Computed values

At the DFT-r2SCAN level, lanthanum monosulfide (P6$_{3}$/mmc) shows an atomic volume of 26.3 Å3/atom. Experimentally, LaS (Fm-3m) has a volume of 25.08 Å³/atom (diffraction).
According to DFT-r2SCAN, Y4Sn2C (I4/mmm) has an atomic volume of 26.1 Å3/atom.